DFT results

tetragonal RhTi, -3% biaxial strain in the (110) plane
functional: PET-OMAD-S (machine-learned potential)
mean atomic volume: 14.1 A^3/atom
experiment: unstrained RhTi (P4/mmm): volume = 14.60 Å³/atom (diffraction)

WMoS3Te (P3m1), +1% biaxial strain in the (0001) plane
functional: PBE+D3(BJ)
lattice strain Δd/d0 of the (0001) planes: -0.337 %

Ga₂Sc₂YN₅ (Imm2), on the lattice of YSc2In2N5
functional: AM05
electron effective mass m*: 0.15 m0

21R-SiC (R3m), +1.5% uniaxial strain along [0001]
functional: DFT (PBEsol)
hole eff. mass (directional harmonic avg.): 0.700 m0
strain energy per atom: 3.777 meV/atom
axial stress under uniaxial loading (tensile positive): 7.809 GPa
experiment: unstrained SiC (α, hexagonal, P63mc): hole mass = 1 m_e

A-La₂O₃, -1.6% biaxial strain in the (0001) plane
functional: DFT (PBEsol)
remark: doubtful
hole eff. mass (directional harmonic avg.): 1.311 m0

wurtzite GaN (P63mc), +3% biaxial strain in the (11-20) plane, other dimensions held
functional: DFT (PBEsol)
remark: without LO-TO splitting
ω_max(Γ): 616 cm^-1
experiment: unstrained GaN (P63mc): highest zone-centre phonon = 692 cm⁻¹ (300 K, inelastic x-ray scattering)

orthorhombic perovskite TiBaO₃, +2% biaxial strain in the (010) plane
functional: DFT (PBEsol)
softest optical mode frequency at q = 0 (negative if unstable): -193.4 cm^-1
average high-frequency dielectric constant: 5.838
isotropically averaged refractive index n(λ → ∞): 2.416
experiment: unstrained TiBaO3 (orthorhombic, Amm2): refractive index = 2.395 (at 589 nm, least principal value); unstrained TiBaO3 (tetragonal perovskite, P4mm): electronic permittivity = 5.3 (single crystal, ellipsometry)

LiAsSe₂ (P4/mmm)
functional: PET-OMAD-S (machine-learned potential)
energy difference ΔE with respect to the Cc phase: 81.91 meV/atom